DFT results

With PET-OMat-S (machine-learned potential), we obtain for TeSe<sub>3</sub> (Cmmm, #65) a volume of 25.2 Å³ per atom.
Calculations on La<sub>3</sub>Y (P6<sub>3</sub>/mmc, #194) with PET-OMAD-S (machine-learned potential) (remark: doubtful: it relaxed to a cell whose proportions differ from the given one's by over 8%) yield a volume of 33.6 Å³ per atom.
Calculations on wurtzite HgSe with PET-OMAD-S (machine-learned potential) yield a volume of 28.8 Å³ per atom. In experiments on HgSe (F-43m), the volume is 28.07 Å³/atom (diffraction).
Calculations on Cu7Au2Zn3 (P321) with DFT-PBE yield a volume of 13.6 Å³ per atom.